First-principles data

compound; symmetry; system; functional; remark; result; experiment
Ag2Cu5Al5; P3m1; Ni substituting for Ag (next to 9 Ag and 3 Cu), 1 in 8; r2SCAN meta-GGA; -; near-Fermi-level density of states (DOS, window half-width ≈ 0.4 eV) 0.321 states/eV per atom; -
In3Al3N5P; Cm; neutral N vacancy (site 1 of 5), 36-atom cell; r²SCAN+rVV10; doubtful: the moment doesn't fit the electron count, so bands are partly filled on this k-mesh; "net spin magnetisation per cell 0.563 μ_B; largest on-site spin moment 0.049 μ_B"; -
GaAl4PAs4; Imm2; (100) surface, 8.0 Å film; HSE12s+SOC; -; theoretical band gap 1.85 eV; -
PbMnBr₄; P2/m; -; SevenNet-0+D3(BJ) (machine-learned potential); -; E_form -1.08 eV per atom; -
TiTa2Nb5; I4/mmm; Zr substituting for Ti, 1 in 4; rev-vdW-DF2; -; near-Fermi-level density of states (DOS, window half-width ≈ 0.4 eV) 1.506 states/eV per atom; -
TiV₂Mn; Immm; -; GGA-PBEsol; -; mean atomic volume 12.8 Å^3/atom; -
IrGe₄; P3₁21; Sn_Ge center (site 2 of 3), on 1 of 24 sublattice sites; GGA-PBEsol; -; near-Fermi-level density of states (DOS, window half-width ≈ 0.4 eV) 0.247 states/eV per atom; -
Ba₂V₃O₉; P2₁; P_V center (site 1 of 3), on 1 of 6 sublattice sites; r2SCAN meta-GGA; -; net spin magnetisation per cell 2 μ_B; -
Ca₂PdAl₃ (101̄0) surface; P6₃/mmc; slab thickness = 14.5 Å; r2SCAN meta-GGA; doubtful; near-Fermi-level density of states (DOS, window half-width ≈ 0.2 eV) 0.366 states/eV per atom; -
Sr₂FeNbO₆ (010) surface; P2₁/c; slab thickness = 8.3 Å; PET-OMat-S (machine-learned potential); "not the ground state; doubtful"; E_surf 1.04 J m⁻²; -
CaGa₂As₂O₇; R32; -; r2SCAN meta-GGA; doubtful; direction-averaged hole mass mh (harmonic mean) 3.089 m₀; -
Hf4PtSe6Te4; P3m1; -; r²SCAN+rVV10; doubtful: it includes the strain energy of another functional's geometry; E_form -1.14 eV per atom; -
Pt₃Sn₄; R3̄m; Pb_Sn center (7-fold site), x_Pb = 25%; GGA-PBEsol; -; near-Fermi-level density of states (DOS, window half-width ≈ 0.4 eV) 0.350 states/eV per atom; -
SrMgCuF₈; Cm; -; r2SCAN meta-GGA; doubtful: it includes the strain energy of another functional's geometry; E_form -2.69 eV per atom; -
ZrTaNb2; P4/mmm; neutral Zr-on-Ta antisite, 32-atom cell, from the pure elements; GGA-PBEsol; -; formation energy E_f 0.28 eV; -
rutile TiO₂; P4₂/mnm; -; GGA-PBEsol; -; "elastic tensor component C44 120.1 GPa; Hill-averaged Poisson ratio 0.289; vL (polycrystal) 9.391 km/s; polycrystalline transverse sound velocity 5.118 km/s; θD from the mean sound velocity 780.5 K"; C44 124 GPa (rutile, 298 K), Poisson's ratio 0.28 (rutile), longitudinal speed of sound 9.15 km/s (rutile, polycrystal), transverse speed of sound 5.04 km/s (rutile, isotropic polycrystalline average), Debye temperature 784.4 K (rutile, 298 K, from elastic constants, Hill average of single-crystal elastic constants, ultrasonic pulse)
HfPtNi₄; F4̄3m; -; OFR2; -; near-Fermi-level density of states (DOS, window half-width ≈ 0.4 eV) 1.095 states/eV per atom; -
HfPd2In; P4/mmm; Pb substituting for In, under +1.6% of biaxial strain in the (001) plane (on the ordered crystal's own axes), 1 in 8; optPBE-vdW; doubtful: it includes the strain energy of another functional's geometry; substitution energy E_sub 0.41 eV; -
CoIn (101̄0) surface; P6/mmm; slab thickness = 10.4 Å; r2SCAN meta-GGA; -; electron work function 4.40 eV; -
TiMo₈; I4/mmm; -; HISS; -; theoretical band gap 0.00 eV; -
Ge₅Si; P31m; As_Si center, x_As = 25%; r2SCAN meta-GGA; -; "unit-cell parameter a 6.933 angstrom; lattice parameter c 6.524 angstrom; avg. dopant–NN distance (4 neighbors) 2.511 angstrom; change in cell volume per atom 1.617 %"; -
LiNbO3-type NiTiO₃; -; As_O center, on 1 of 24 sublattice sites; BEEF-vdW; not the ground state; "net spin magnetisation per cell 14.99 μ_B; largest on-site spin moment 1.535 μ_B"; -
Ti₄ZnGe₇; I4̄m2; Si_Ge center (site 3 of 5), x_Si = 7.14%; r2SCAN meta-GGA; -; "unit-cell parameter a 3.648 angstrom; lattice parameter c 28.44 angstrom; avg. dopant–NN distance (8 neighbors) 2.650 angstrom; change in cell volume per atom -0.707 %"; -
ZrSn₄S₁₀; C2/m; sheet, number of layers: 2; rVV10; -; theoretical direct gap Eg,dir 1.112 eV; -
Y₅PdCu₄ (110) surface; P4/mmm; slab thickness = 7.3 Å; r2SCAN meta-GGA; -; E_surf 1.21 J m⁻²; -
BaAg3In; I4mm; (100) surface, 5.0 Å film; r2SCAN meta-GGA; -; near-Fermi-level density of states (DOS, window half-width ≈ 0.2 eV) 0.538 states/eV per atom; -
SrAl4O7; C2/c; Zr substituting for Al (site 1 of 2), 1 in 8; r2SCAN meta-GGA; doubtful: differences from other cells or methods may come from unequal k-meshes, smearings or other settings; largest on-site spin moment 0.271 μ_B; -
MgCdZnS₃ (100) surface; Imm2; slab thickness = 7.9 Å; PET-OMat-S+D3(BJ) (machine-learned potential); -; E_surf 0.64 J m⁻²; -
ScS; P63/mmc; -; HISS; -; theoretical band gap 0.00 eV; ScS (Fm-3m): band gap 0 eV (a metal, no gap)
Nb3N2; R-3c; (10-11) surface, 8.7 Å film; r2SCAN meta-GGA; -; electron work function 3.24 eV; -
Au4Sn2Bi3; C2/m; -; HSE12s; -; near-Fermi-level density of states (DOS, window half-width ≈ 0.2 eV) 0.421 states/eV per atom; -
Cu₂TeCl₆; R3̄; sheet, number of layers: 1; HSE06+D3; -; conduction band minimum below the vacuum level 3.96 eV; -